First-principles data

When NdMg2Ga4 (Immm) is calculated with DFT-r2SCAN, the formation energy per atom is -0.44 eV atom⁻¹. We ran DFT-r2SCAN on a neutral O vacancy in TiSn9O20 (C2/m) and found that its change in total cell magnetization due to one vacancy is 0.00 Bohr magnetons. We ran DFT-r2SCAN on the (101) surface of WBe12 (I4/mmm) and found that its r2SCAN molecular adsorption energy of H₂ is -0.14 eV. We ran DFT-r2SCAN on intermetallic YThIr₂ (No. 225) and found that its V/N is 21.5 A^3/atom. We ran DFT-r2SCAN on the (010) surface of Ti2NbSi (Cmcm) and found that its work function Φ is 3.90 eV. We ran DFT-r2SCAN on a (001) slab of Sr₁₆InRh₇Ta₈O₄₈ (No. 87) and found that its surface formation energy is 1.37 J m-2. We ran optB86b-vdW on the calcium arsenide Ca₂As (No. 166) and found that its E_exfol is 50.1 meV/Å^2. When the yttrium thallium sulfide Y₄TlS₂ (No. 63) is calculated with DFT-r2SCAN, the K_0 is 77 GPa. We ran DFT-r2SCAN on a (101) slab of thorium digermanide (ThGe₂) (No. 65) and found that its surface formation energy is 1.09 J m-2. We ran RPBE on a (112) slab of intermetallic LuNiGa₄ (No. 63) and found that its oxygen adsorption energy calculated with the RPBE functional is -0.78 eV, its DFT-RPBE CO adsorption energy is -1.40 eV and its DFT-RPBE adsorption energy of atomic oxygen minus that of CO is 0.62 eV. When magnesium hafnate (MgHfO₃) (No. 161) is calculated with DFT-r2SCAN, the surface V_O formation energy is 6.20 eV. We ran DFT-HSE06 on Tb3GaS2 (I4/mmm) (no spin) (remark: 4f levels left out) and found that its calculated electronic band gap is 0.00 eV. When calcium pyroantimonate (Ca₂Sb₂O₇) (No. 74) is calculated with DFT-HSE06, the calculated E_g^dir is 4.16 eV, the ρ_calc is 5.19 g/cm³ and the energy above the convex hull of competing phases is -70 meV per atom. When GeSiO₄ (No. 152) is calculated with DD-r2SCANH with spin-orbit coupling, the calculated electronic band gap is 8.89 eV. When In2VTe4 (P-3m1) is calculated with r2SCAN+rVV10 (remark: the magnetic order is undecided), the maximum local moment m_max is 2.60 Bohr magnetons, the magnetisation μ_0M is 0.00 T and the FM stabilisation energy against the most favourable competing order is -1 meV per magnetic atom. When ScIr3B2 (P6/mmm) is calculated with DFT-r2SCAN, the ρ_calc is 13.85 g/cm³, the energy above the convex hull of competing phases is 57 meV per atom, the E_coh is 6.98 eV atom⁻¹ and the electronic density of states at the Fermi level N(E_F) is 0.15 per eV per atom. When the gadolinium ruthenium oxide Gd₃RuO₇ (No. 36) is calculated with DFT-r2SCAN, the K_0 is 133 GPa. We ran DFT-r2SCAN on intermetallic YHf₃Ir₂ (No. 227) and found that its V/N is 20.9 A^3/atom. When the (10-1) surface of BiTa3O9 (P21/m) is calculated with DFT-r2SCAN, the surface formation energy is 0.81 J m-2. We ran DFT-r2SCAN on the (230) surface of AgMg2AlSe4 (Pmn21) and found that its surface formation energy is 0.42 J m-2. When Mg₂CdTeSe₂ (No. 156) is calculated with DFT-HSE06, the calculated E_g^dir is 1.79 eV and the calculated E_gap with SO coupling is 1.49 eV. When the (11-22) surface of Zr5NiGe3 (P63/mcm) (no spin) is calculated with DFT-r2SCAN, the work function Φ is 3.81 eV. When Cu₄CdZnGe₂S₈ (No. 111) is calculated with DFT-r2SCAN, the K_0 is 80 GPa. When Ga8ZrGe3Br32 (C2/m) is calculated with rev-vdW-DF2, the net spin moment is 0.00 μ_B/atom. We ran an estimate of Ce³⁺'s light (PBEsol ΔSCF and a learned potential's force constants, scaled to measurement) on BaO3 (Aea2) and found that its estimated Ce³⁺ 5d→4f emission energy is 2.06 eV. When a (001) slab of spiroffite (Mn₂Te₃O₈) is calculated with DFT-r2SCAN, the surface formation energy is 0.39 J m-2. When SrGe(PO₄)₂ (No. 12) is calculated with DFT-HSE06, the calculated electronic band gap is 6.52 eV. When Sc₅AsSe₄ (No. 71) is calculated with DFT-PBEsol, the formation energy per atom is -1.65 eV atom⁻¹. We ran r2SCAN+rVV10 on Li₂CdGeSe₄ (No. 31) and found that its calculated electronic band gap is 1.98 eV. Experimentally, Li2CdGeSe4 (orthorhombic) has a band gap of 2.5 eV. When a (010) slab of intermetallic Ti₄TaIr (No. 12) is calculated with PET-MAD, the adsorption energy of intact H₂O from a machine-learned potential, with geometries optimized by the same potential is -0.91 eV. When Zn3AuGaS5 (P1) is calculated with DFT-HSE06, the calculated E_g^dir is 2.45 eV and the calculated E_gap with SO coupling is 2.38 eV. We ran r2SCAN+rVV10 on the potassium cadmium tin oxide K₂CdSnO₄ (No. 13) and found that its net spin moment is 0.00 μ_B/atom.